DFT results

Hf₄NbC₅(100) surface (space group I4/m, no. 87), film 14.5 angstroms in thickness
functional: PBEsol
calculated band gap: 0.0 eV

Li₃SmBi₂ (space group P-3m1, no. 164)
functional: HISS
calculated band gap: 0.0 eV

NbN (niobium(III) nitride) (space group I4₁md, no. 109), (110)-oriented surface, film 7.1 angstroms in thickness
functional: WC
remark: doubtful: the gap is so narrow that the bands may be crossed or inverted
calculated band gap: 0.1 eV
lab value: bulk NbN (Fm-3m): band gap 0 eV (a metal, no gap)

Sr₃Au₂Ga₄(010) surface (space group C2/m, no. 12), film 9.0 angstroms in thickness
functional: r²SCAN
calculated band gap: 0.0 eV

ZrTa₂NbN₄(110) surface (space group P4mm, no. 99), film 8.8 angstroms in thickness
functional: HSE06
calculated band gap: 0.0 eV

Si₃CO₈ (space group C2, no. 5)
functional: mTASK
calculated band gap: 9.6 eV

TaMo₃Ru₁₀Co₂ (space group I4/mmm, no. 139)
functional: r²SCAN
calculated band gap: 0.0 eV

ZrS₃ (zirconium trisulphide) (space group P2₁/m, no. 11), free-standing 2D crystal, N = 2 layers
functional: r2SCAN+D3(BJ)
calculated band gap: 1.5 eV
lab value: bulk ZrS3 (monoclinic, P21/m): optical gap 2.17 eV (single crystal, optical transmission)